Calculated properties

Calculations on La3Mg4Si4 (space group Immm) with r²SCAN yield a mean energy of a set of vacancies of 1.16 eV.
Calculations on Ge(TeO3)2 (space group P21/c) with G0W0@r²SCAN yield a computed excess of the least direct gap over the band gap by G0W0, before the exciton of 0.05 eV.
With HSE, we obtain for monoclinic AgAsO2 (space group #5) a net magnetic moment of 0.0 μB/atom.
With r²SCAN+rVV10, we obtain for orthorhombic LiLa3Ga10 (space group #47) a volume of 21 Å³/atom.
With r²SCAN+rVV10, we obtain for monoclinic Sc2Ge2O7 (space group #11) a formation energy of -2.7 eV/atom.
Calculations on SrZrGe2O7 (space group C2) with HSE yield a formation energy of -2.5 eV/atom.
With HSE, we obtain for rhombohedral InAlO2 (space group #166) a computed band gap of 0.0 eV.
Calculations on cubic In3GaP4 (space group #215) with r²SCAN yield a binding energy of a hydrogen-like donor of 8.0 meV, an orbital radius of a hydrogen-like donor of 72.1 Å and a static permittivity that screens a point charge of 12.5.
With HSE, we obtain for tetragonal CdZn3O4 (space group #121) a computed least direct gap of 1.89 eV, a computed band gap with spin-orbit coupling of 1.88 eV, a density of 6.00 g/cm³ and an energy above competing phases of 31 meV/atom. Measurements on CdZn3O4 (alloy, P63mc) find a band gap of 2.46 eV (film, near-band-edge luminescence).
Calculations on trigonal BaMg5As4 (space group #164) with r²SCAN yield a density of 3.88 g/cm³, an energy above competing phases of 27 meV/atom and a cohesive energy of 3.15 eV/atom.
With GGA-PBEsol, we obtain for rhombohedral Hf4AuC2N (space group #166) a volume of 14 Å³/atom.
With r²SCAN, we obtain for orthorhombic ZrFe10Si2 (space group #71) a volume of 12 Å³/atom.